{"formula": "ZnSn₅", "sg": "Cmmm", "xc": "DFT-LDA", "remark": "doubtful: it relaxed to a cell whose proportions differ from the given one's by over 8%", "mean atomic volume [Å^3/atom]": 24}
{"formula": "LaPbSbO₆", "sg": "P312", "case": "at 15 gigapascals", "xc": "evGW0@PBEsol", "calculated minimum vertical band gap [eV]": 4.424}
{"formula": "Ga2AlPSb2", "sg": "P3m1", "case": "-2% biaxial strain in the (10-10) plane", "xc": "HISS", "remark": "doubtful", "calculated minimum vertical band gap [eV]": 0.335}
{"formula": "ScAg₅Si", "sg": "P4/mmm", "xc": "r2SCAN+SOC", "mean atomic volume [Å^3/atom]": 18}
{"formula": "MoBiAs", "sg": "C2/m", "xc": "OFR2", "mean atomic volume [Å^3/atom]": 22}
{"formula": "GeSbTe₃", "sg": "R3m", "xc": "DFT-LDA", "enthalpy of formation [eV/atom]": -0.1}
{"formula": "MgCdSi2P4", "sg": "I-4", "case": "+1.2% biaxial strain in the (001) plane", "xc": "r2SCAN meta-GGA", "strain energy [meV atom⁻¹]": 1.766, "⟨σ_∥⟩ (tension positive) [GPa]": 1.105}
{"formula": "AuPd4In", "sg": "P3m1", "case": "on the lattice of AuAg4In", "xc": "DFT (PBEsol)", "ħω_p (directional average) [eV]": 4.366, "bare in-plane plasma frequency ω_p,ab [eV]": 4.527, "c-axis Drude plasma frequency [eV]": 4.026, "bulk resistivity × MFP, directional mean [10⁻¹⁶ Ω m²]": 11.43, "product of resistivity and electron mean free path in the ab plane [10⁻¹⁶ Ω m²]": 9.602, "c-axis resistivity–mean free path product [10⁻¹⁶ Ω m²]": 18.43}
{"formula": "Cs₂K₂AuCl₃", "sg": "P4/mmm", "xc": "HSE06 hybrid DFT", "crystallographic density D_x [g/cc]": 3.320, "average distance from each atom to its closest neighbor [Å]": 3.431, "unit cell dimension a [Å]": 6.863, "lattice constant c [Å]": 6.876, "average distance from K to its 6 nearest neighbors [Å]": 3.434, "average distance from Cs to its 6 nearest neighbors [Å]": 3.434}
{"formula": "In₂SnTe₅", "sg": "P1", "xc": "r2SCAN meta-GGA", "enthalpy of formation [eV/atom]": -0.3}
{"formula": "silicon monophosphide (SiP)", "sg": "R3m", "case": "[11̄00] axis strained uniaxially by +1%", "xc": "M06-SX", "calculated minimum vertical band gap [eV]": 2.730, "lab value": "unstrained SiP (Cmc21): band gap = 1.71 eV"}
{"formula": "Te₃SeO₈", "sg": "C2", "xc": "HSEsol", "calculated band gap [eV]": 4.2}